At the WC level, NaBaBO<sub>3</sub> (space group C2/m, monoclinic) shows a volume of 13.4 Å³ per atom. Experimentally, NaBaBO3 (C2/m) has a volume of 13.52 Å³/atom (296 K, diffraction).